Computed values

CoIrNi2Si8 in #166, uniaxially strained by -2% along [0001] by DFT-PBEsol → average volume per atom 13.3 Å^3/atom
Zn3SSeTe in #156, ε_biax = -1.5% in the (11-20) plane by Stillinger-Weber (force field) → average volume per atom 23.4 Å^3/atom
Mg3ScAg4 in #229 by DFT-PBE → average volume per atom 19.1 Å^3/atom
CdGeBr6 in #146 by DFT (LDA) → average volume per atom 26.8 Å^3/atom
In4GaAl2P7 in #160, uniaxially strained by -3% along [0001] by MACE-MPA-0+D3(BJ) (machine-learned potential) → average volume per atom 23.1 Å^3/atom
BiSb3Se2Te4 in #8, uniaxially strained by +2.25% along [010] by rev-vdW-DF2 → average volume per atom 32.6 Å^3/atom
WN in #194 by DFT-PBE → average volume per atom 10.3 Å^3/atom [observed: WN (P-6m2): volume 10.23 Å³/atom (diffraction)]
AgTe in #186 by DFT-PBE → average volume per atom 31.3 Å^3/atom [observed: AgTe (Pnma): volume 25.74 Å³/atom (diffraction)]
Mg3Zn5S8 in #6, ε_biax = +1% in the (100) plane by PET-OMAD-S (machine-learned potential) → average volume per atom 20.7 Å^3/atom
4H-SiC, ε_biax = -3.6% in the (0001) plane by DFT-PBEsol → average volume per atom 9.7 Å^3/atom [observed: unstrained SiC (27-layer polytype, R3m): volume 10.34 Å³/atom (diffraction)]
NbReSe4 in P-6m2 by PBE+D3(BJ) → average volume per atom 20.1 Å^3/atom
CdZnSe2 in #156 by PET-MAD-S 1.6 (machine-learned potential) → average volume per atom 25.7 Å^3/atom